{"formula": "tetragonal francium lithium mercury sulfide FrLiHgS₂", "sg": "#119", "xc": "r2SCAN0", "calculated band gap [eV]": 2.93}
{"formula": "Al2Ga2NAs3", "sg": "P3m1", "xc": "SevenNet-0 (machine-learned potential)", "volume [Å³ per atom]": 20.4}
{"formula": "rock salt LaN", "xc": "LAK", "volume [Å³ per atom]": 19.2, "lab value": "volume 18.50 Å³/atom (diffraction)"}
{"formula": "CuC2N3", "sg": "Cmcm", "xc": "rev-vdW-DF2", "remark": "doubtful", "hole mass (harmonic mean over directions) [m_e]": 1.090}
{"formula": "monoclinic NbCr₂Se₅S", "sg": "#8", "case": "uniaxially strained by -0.5% along [010]", "xc": "rev-vdW-DF2", "net magnetic moment [μB per atom]": 0.54}
{"formula": "B2 TiRu", "sg": "#221", "case": "shear strain of +4.5% between the [110] and [001] directions", "xc": "DFT-LDA", "density of states within about 0.2 eV of the Fermi level [states/eV per atom]": 0.263, "mean Fermi velocity [10⁵ m/s]": 7.109}
{"formula": "orthorhombic intermetallic Ti₂Co₃NiAl₁₀", "sg": "#38", "case": "uniaxially strained by +1.6% along [010]", "xc": "r2SCAN meta-GGA", "volume [Å³ per atom]": 13.7}
{"formula": "tetragonal intermetallic Ta₂CrCo", "sg": "#123", "xc": "vdW-DF", "volume [Å³ per atom]": 15.0}